DFT results

ordered W0.25Mo0.75N (#42), uniaxial strain ∥ [010]: +0.8%
functional: DFT-PBEsol
lattice constant a: 5.666 Å
lattice constant b: 5.738 Å
lattice constant c: 9.853 Å
density: 10.94 g/cm³
mean distance to the nearest neighbour: 2.156 Å
shortest distance from Mo to its first shell of neighbours: 2.154 Å

R8 silicon
functional: PW91
volume: 18.3 Å³ per atom
expt.: Si (Fd-3m): volume 20.02 Å³/atom (300 K, diffraction)

aluminum tantalate (#12), (001) in-plane biaxial strain of -1%
functional: DFT-PBE
mean electron mass: 1.14 electron masses

W3ReS4Se4 (#156), (0001) in-plane biaxial strain of +2%
functional: PBE+D3(BJ)
computed band gap: 0.00 eV

cubic barium stannate (#221)
functional: RPBE
remark: doubtful: the gap is so narrow that the bands may be inverted
mean electron mass: 0.11 electron masses
expt.: BaSnO3 (cubic perovskite, Pm-3m): electron mass 0.19 m_e (film, 1.6e+19 carriers per cm³, at or below this carrier density)

AuB3As3 (#6)
functional: PET-MAD-S 1.6 (machine-learned potential)
remark: without LO-TO splitting
top optical phonon: 987 cm⁻¹

TeTiO4 (Cmmm)
functional: DFT-PBEsol
energy of formation: -1.93 eV per atom

AuInSTe (I212121)
functional: PET-OMat-S (machine-learned potential)
energy of formation: -0.24 eV per atom

ringwoodite (magnesium orthosilicate), (001) in-plane biaxial strain of -1%
functional: DFT-PBEsol
energy relative to the unstrained cell: 2.329 meV/atom
mean in-plane stress, positive in tension: -3.752 GPa

ScGe2SbTe5 (#156), (0001) in-plane biaxial strain of +0.75%
functional: DFT (r2SCAN)
hole mass (harmonic mean over directions): 0.086 m_e

Ga5AlN5P (#156), [1-100]–[11-20] shear strain: +2.25%
functional: DFT-PBEsol
mean distance to the nearest neighbour: 1.969 Å
shortest distance from Al to its first shell of neighbours: 1.897 Å
longest distance from Al to its first shell of neighbours: 1.967 Å

CuAuSn (#139)
functional: PET-OMat-S (machine-learned potential)
volume: 18.7 Å³ per atom